tetragonal Hf1 O6 Ru1 Sn2 (P4/mmm), at p = 8 GPa
functional: PBEsol
net moment: 0.09 μB per atom

trigonal Ce2 O6 Sn1 (P-3m1)
functional: HSE06
calculated smallest direct gap: 3.215 eV

hexagonal barium metatitanate, uniaxially strained by -2% along [1-100]
functional: PBE
mean transverse strain: 0.486 %

tetragonal Bi1 O6 Sr2 Ta1 (P4/mmm)
functional: BLYP
density of states within about 0.2 eV of the Fermi level: 0.084 states/eV per atom

Sn4S5Se2Te (Cm), +1.5% biaxial strain in the (001) plane
functional: LDA
density of states within about 0.4 eV of the Fermi level: 0.149 states/eV per atom
energy relative to the unstrained cell: 2.849 meV/atom
mean in-plane stress, positive in tension: 1.277 GPa

tetragonal As1 Bi4 (I4/mmm)
functional: PBE
calculated band gap: 0.00 eV

51R-SiC (R3m)
functional: GFN1-xTB (tight binding)
calculated band gap: 2.27 eV
lab value: SiC (6H, P63mc): band gap = 3.0 eV (indirect)

monoclinic Au1 Li1 S2 (C2/c)
functional: PBE
hole mass (harmonic mean over directions): 2.091 m_e

trigonal Se1 Sn3 Te2 (P-3m1)
functional: PBEsol
volume: 29.4 Å³ per atom

InSbTe3, sheet
functional: HSE06
remark: doubtful
electron affinity: 4.35 eV

SiGe (P21/m)
functional: r2SCAN
calculated smallest direct gap: 0.870 eV

In2GaP2As (Imm2)
functional: GW (G0W0@PBE)
calculated band gap: 0.75 eV

trigonal Ga4 S2 Se1 Te1 (P3m1)
functional: PET-OMat-S+D3(BJ) (machine-learned potential)
bulk modulus: 31 GPa

monoclinic C6 Ta2 V1 W3 (Cm), -1% biaxial strain parallel to (010)
functional: PBEsol
volume: 10.3 Å³ per atom

cubic Ga4 N1 (P-43m)
functional: r²SCAN+rVV10
density of states within about 0.2 eV of the Fermi level: 0.454 states/eV per atom

hexagonal Al1 In1 O6 Sc2 (P-6m2)
functional: SevenNet-l3i5+D3(BJ) (machine-learned potential)
elastic constant C44: 79.44 GPa
Poisson's ratio (Hill average): 0.335
longitudinal speed of sound in a polycrystal: 7.531 km/s
transverse speed of sound in a polycrystal: 3.753 km/s
elastic Debye temperature: 550.5 K

MoTe2, sheet, +4.8% uniaxial strain along a shortest lattice vector
functional: Stillinger-Weber (force field)
remark: without LO-TO splitting
top optical phonon: 332 cm⁻¹

tetragonal O2 Pb1 Sn1 Te1 (I4mm)
functional: PBE
calculated band gap: 0.00 eV

monoclinic Ag5 In3 O4 (C2/m)
functional: r2SCAN
density of states within about 0.4 eV of the Fermi level: 0.086 states/eV per atom

HgCd3S3Te (Cm)
functional: Stillinger-Weber (force field)
remark: without LO-TO splitting
top optical phonon: 362 cm⁻¹

MnFe2Pt4Ni5 (P4mm), +3% uniaxial strain along [001], other dimensions held
functional: PBEsol
density of states within about 0.4 eV of the Fermi level: 0.896 states/eV per atom
spin polarisation near the Fermi level: -35.51 %
largest spin moment on one atom: 3.495 μB
uniaxial stress, positive in tension: 8.207 GPa

tetragonal Cu1 La1 Nd1 O4 (I4mm), uniaxially strained by -0.8% along [110]
functional: PBE
density of states within about 0.2 eV of the Fermi level: 0.815 states/eV per atom
spin polarisation near the Fermi level: 89.70 %
largest spin moment on one atom: 2.674 μB
uniaxial stress, positive in tension: -2.086 GPa

TaNb3N4 (C2)
functional: GW (G0W0@PBE)
calculated band gap: 0.68 eV

2H delafossite copper indium oxide, -2.4% biaxial strain parallel to (0001)
functional: LDA
volume: 12.8 Å³ per atom
lab value: unstrained CuInO2 (R-3m): volume = 13.60 Å³/atom (diffraction)